Li4WO5 (P-1): theory against experiment

Band gap. Calculations give 3.98 eV with r2SCAN, 4.89 eV with r²SCANh, 3.53 eV with PBE, 4.11 eV with r²SCAN+U and 5.09 eV with HSE06. In the lab it is 4.12 eV (optical gap, powder, absorption onset in UV-Vis diffuse reflectance).